At the PET-MAD-S 1.6 (machine-learned potential) level, trigonal C3Si [P3m1] shows a volume per atom of 8.0 Å³/atom.

At the r²SCAN level, rhombohedral LiOH [R3m] (-3% uniaxial strain parallel to [0001]) shows a volume per atom of 7.4 Å³/atom. When unstrained LiOH (P4/nmm) is measured, the volume is 9.08 Å³/atom (diffraction).

According to optB88-vdW, β-HfNCl (biaxial ε_∥ = +0.5%, (0001) plane) has a volume per atom of 17.0 Å³/atom.

According to GGA-PBE, Mn2Ir5CuSi2 [Pbam] has a volume per atom of 14.4 Å³/atom.

At the GGA-PBEsol level, rhombohedral AgSn [R-3m] shows a volume per atom of 21.1 Å³/atom.

At the MACE-MPA-0+D3(BJ) (machine-learned potential) level, rhombohedral LuGa2AlO6 [R3] shows a volume per atom of 10.3 Å³/atom.

At the SevenNet-0 (machine-learned potential) level, NbSiO4 [Cmmm] shows a volume per atom of 9.9 Å³/atom.

At the GGA-PBEsol level, WN [P63mc] (+2% uniaxial strain along [0001]) shows a volume per atom of 10.1 Å³/atom. Measurements on unstrained WN (P-6m2) find a volume of 10.23 Å³/atom (diffraction).

According to SevenNet-0 (machine-learned potential), tetragonal AgCoO2 [P4/mmm] (pressurized to 16 GPa) (remark: not the ground state) has a volume per atom of 10.3 Å³/atom.

According to r²SCAN, orthorhombic Zr2TaNb2N5 [Imm2] has a volume per atom of 11.2 Å³/atom.

At the SevenNet-l3i5+D3(BJ) (machine-learned potential) level, monoclinic SbVBr8 [P2] (biaxial ε_∥ = -3%, (010) plane) shows a volume per atom of 29.9 Å³/atom.

At the PET-OMAD-S (machine-learned potential) level, B1-MoN [Fm-3m] shows a volume per atom of 9.9 Å³/atom. Experimentally, MoN (P63mc) has a volume of 10.01 Å³/atom (diffraction).

At the PET-OMAD-S (machine-learned potential) level, trigonal TaSiC2 [P3m1] (+1.5% uniaxial strain parallel to [0001]) shows a volume per atom of 12.3 Å³/atom.

At the r²SCAN level, Sn2Si3Ge5 [Imm2] shows a volume per atom of 23.9 Å³/atom.

According to GGA-PBEsol, L12 Ni3Fe [Pm-3m] (biaxial ε_∥ = -1.2%, (001) plane) has a volume per atom of 10.5 Å³/atom. Experimentally, unstrained Ni3Fe (Pm-3m) has a volume of 11.14 Å³/atom (diffraction).

At the GGA-PBEsol level, orthorhombic Na2TeO3 [Pma2] (+0.75% uniaxial strain parallel to [100]) shows a volume per atom of 15.8 Å³/atom. As measured, unstrained Na2TeO3 (P21/c) has a volume of 14.67 Å³/atom (diffraction).